r²SCAN run on defect chalcopyrite ZnIn2Se4 finished: ion-clamped dielectric constant = 6.87 [measured: ZnIn2Se4 (I-4): electronic permittivity = 6.84 (film, nanostructure, transmittance and reflectance)]
HSE06, on the structure from r2SCAN+U run on olivine LiMnPO4 finished: ion-clamped dielectric constant = 2.79
HSE06 run on Ba4Nb2O9 (P321) finished: ion-clamped dielectric constant = 3.62, lowest optical phonon frequency ω_opt(Γ) = 53 cm^-1, highest Γ-point phonon frequency including LO–TO splitting = 811 cm^-1
r2SCANh run on thortveitite-type Cd2V2O7 finished: ion-clamped dielectric constant = 4.02, lowest optical phonon frequency ω_opt(Γ) = 84 cm^-1, highest Γ-point phonon frequency including LO–TO splitting = 1015 cm^-1
HSEsol run on In3AlSb4 (P-43m) finished: ion-clamped dielectric constant = 12.39, lowest optical phonon frequency ω_opt(Γ) = 43 cm^-1, highest Γ-point phonon frequency including LO–TO splitting = 307 cm^-1
r²SCAN run on zinc-blende GaAs (F-43m) finished: ion-clamped dielectric constant = 11.64, lowest optical phonon frequency ω_opt(Γ) = 265 cm^-1, highest Γ-point phonon frequency including LO–TO splitting = 287 cm^-1 [measured: electronic permittivity = 10.9 (300 K)]
HSE06, on the structure from r2SCAN+U+rVV10 run on Fe9Ti7O24 (P1) finished: ion-clamped dielectric constant = 5.83
r2SCANh run on MgBeSi2As4 (I-4) finished: ion-clamped dielectric constant = 8.87, lowest optical phonon frequency ω_opt(Γ) = 101 cm^-1, highest Γ-point phonon frequency including LO–TO splitting = 488 cm^-1
HSE06 run on corundum-type Mg4Ta2O9 finished: ion-clamped dielectric constant = 3.47, lowest optical phonon frequency ω_opt(Γ) = 77 cm^-1, highest Γ-point phonon frequency including LO–TO splitting = 830 cm^-1
r²SCAN run on zircon-type HfSiO4 finished: ion-clamped dielectric constant = 3.70, lowest optical phonon frequency ω_opt(Γ) = 142 cm^-1, highest Γ-point phonon frequency including LO–TO splitting = 1111 cm^-1, average frequency of the IR-active modes = 290 cm^-1 [measured: HfSiO4 (phase not stated): electronic permittivity = 3.8]
HSE06, on the structure from r2SCAN+U run on NaV3O7 (C2) finished: ion-clamped dielectric constant = 4.39
r²SCAN run on Zn2GeSe4 (I-4) finished: ion-clamped dielectric constant = 7.19, lowest optical phonon frequency ω_opt(Γ) = 77 cm^-1, highest Γ-point phonon frequency including LO–TO splitting = 299 cm^-1, average frequency of the IR-active modes = 161 cm^-1
r2SCANh run on BiInO3 (Pna2_1) finished: ion-clamped dielectric constant = 5.11, lowest optical phonon frequency ω_opt(Γ) = 56 cm^-1, highest Γ-point phonon frequency including LO–TO splitting = 612 cm^-1
r²SCAN run on BaMgF4 (Cmc21) finished: ion-clamped dielectric constant = 2.23, lowest optical phonon frequency ω_opt(Γ) = 55 cm^-1, highest Γ-point phonon frequency including LO–TO splitting = 568 cm^-1
B3LYP run on Ti2GeO6 (P-31m) finished: ion-clamped dielectric constant = 5.63, lowest optical phonon frequency ω_opt(Γ) = -109 cm^-1, highest Γ-point phonon frequency including LO–TO splitting = 772 cm^-1
HSEsol run on Ge4Te3Se (R3m) finished: ion-clamped dielectric constant = 35.42, lowest optical phonon frequency ω_opt(Γ) = 57 cm^-1, highest Γ-point phonon frequency including LO–TO splitting = 188 cm^-1
HSE06, on the structure from r2SCAN+U+rVV10 run on Li7W5O16 (P1) finished: ion-clamped dielectric constant = 4.38
HSEsol run on CuMg2InS4 (Pmn2_1) finished: ion-clamped dielectric constant = 4.94, lowest optical phonon frequency ω_opt(Γ) = 54 cm^-1, highest Γ-point phonon frequency including LO–TO splitting = 407 cm^-1
HSE06 run on Mg2SeS (Pna2_1) finished: ion-clamped dielectric constant = 3.98, lowest optical phonon frequency ω_opt(Γ) = 67 cm^-1, highest Γ-point phonon frequency including LO–TO splitting = 401 cm^-1
HSE06, on the structure from r2SCAN run on BaCrReO6 (P312) finished: ion-clamped dielectric constant = 4.25
r2SCANh run on Ca2Ti3O8 (C2/m) finished: ion-clamped dielectric constant = 4.20, lowest optical phonon frequency ω_opt(Γ) = 91 cm^-1, highest Γ-point phonon frequency including LO–TO splitting = 774 cm^-1
r2SCANh run on Li4TeO5 (P-1) finished: ion-clamped dielectric constant = 3.10, lowest optical phonon frequency ω_opt(Γ) = 82 cm^-1, highest Γ-point phonon frequency including LO–TO splitting = 817 cm^-1
r2SCANh run on spinel ZnIn2O4 finished: ion-clamped dielectric constant = 3.96, lowest optical phonon frequency ω_opt(Γ) = 82 cm^-1, highest Γ-point phonon frequency including LO–TO splitting = 612 cm^-1
HSE06 run on Ca2Ge7O16 (P-4b2) finished: ion-clamped dielectric constant = 3.15, lowest optical phonon frequency ω_opt(Γ) = 41 cm^-1, highest Γ-point phonon frequency including LO–TO splitting = 901 cm^-1
HSE06 run on LiSiBO4 (I-4) finished: ion-clamped dielectric constant = 2.56, lowest optical phonon frequency ω_opt(Γ) = 271 cm^-1, highest Γ-point phonon frequency including LO–TO splitting = 1198 cm^-1
r2SCANh run on HgP (R-3m) finished: ion-clamped dielectric constant = 18.76, lowest optical phonon frequency ω_opt(Γ) = 15 cm^-1, highest Γ-point phonon frequency including LO–TO splitting = 537 cm^-1
r2SCANh run on Sr6Y2Al4O15 (C2) finished: ion-clamped dielectric constant = 3.14, lowest optical phonon frequency ω_opt(Γ) = 59 cm^-1, highest Γ-point phonon frequency including LO–TO splitting = 937 cm^-1
r2SCANh run on SrSnGeO5 (C2/c) finished: ion-clamped dielectric constant = 3.32, lowest optical phonon frequency ω_opt(Γ) = 57 cm^-1, highest Γ-point phonon frequency including LO–TO splitting = 858 cm^-1
r2SCANh run on MgZn3O4 (Cm) finished: ion-clamped dielectric constant = 3.56, lowest optical phonon frequency ω_opt(Γ) = 105 cm^-1, highest Γ-point phonon frequency including LO–TO splitting = 645 cm^-1
HSEsol run on MgCdO2 (R-3m) finished: ion-clamped dielectric constant = 3.96, lowest optical phonon frequency ω_opt(Γ) = 165 cm^-1, highest Γ-point phonon frequency including LO–TO splitting = 619 cm^-1
r2SCAN+U run on Cs3VF8 (P6_3mc) finished: ion-clamped dielectric constant = 2.60, lowest optical phonon frequency ω_opt(Γ) = 25 cm^-1, highest Γ-point phonon frequency including LO–TO splitting = 708 cm^-1, average frequency of the IR-active modes = 62 cm^-1
r2SCANh run on LiCaSb (Pnma) finished: ion-clamped dielectric constant = 8.57, lowest optical phonon frequency ω_opt(Γ) = 67 cm^-1, highest Γ-point phonon frequency including LO–TO splitting = 363 cm^-1